r²SCAN+rVV10 predicts that VRhO4 in #109 has a calculated band gap of 0.35 eV.
DD-PBE0 predicts that CsKRbBiF6 in R3 has a calculated band gap of 8.78 eV.
PBEsol+U predicts that CdCu2GeSSe3 in #8 has a calculated band gap of 0.40 eV.
GLLB-SC predicts that Zn6S2TeSe3 in P1 (-0.75% uniaxial strain along [001]) has a calculated band gap of 2.38 eV.
PBEsol+DMFT gives PdO2 in #164 a calculated band gap of 1.63 eV.
HSE06 hybrid DFT predicts that CuAgLaCa in #216 has a calculated band gap of 0.00 eV.
DFT (PBEsol) gives delafossite AlAgO2 in #166 (+1% biaxial strain in the (0001) plane) a calculated band gap of 1.54 eV. As measured, unstrained AlAgO2 (3-layer polytype, R-3m) has a band gap of 3.2 eV (powder, diffuse reflectance).
HSE12s predicts that Sn2Si5C in #35 has a calculated band gap of 0.00 eV.
HSE06 hybrid DFT gives Zn6CdS7 in #160 a calculated band gap of 2.84 eV.
LDA (VWN) predicts that YAlF6 in Fm-3m (+1.5% biaxial strain in the (001) plane) has a calculated band gap of 6.98 eV.
evGW0@r²SCAN predicts that Mg3STe2 in Imm2 has a calculated band gap of 3.69 eV.
HSE12s predicts that Al3Co2Fe4Si3 in #44 has a calculated band gap of 0.00 eV.
HSE06+D3 gives LuScTe2BrCl in Pmm2 a calculated band gap of 1.35 eV.
HSE06 hybrid DFT predicts that Hf2SbS in R3m has a calculated band gap of 0.00 eV.
BLYP predicts that Zn2MgO3 in #119 (-0.75% biaxial strain in the (110) plane) has a calculated band gap of 1.65 eV. Experimentally, Zn2MgO3 (alloy, P63mc) has a band gap of 3.99 eV (film, optical transmission).
BEEF-vdW predicts that InLi2CaS4 in #121 has a calculated band gap of 0.00 eV.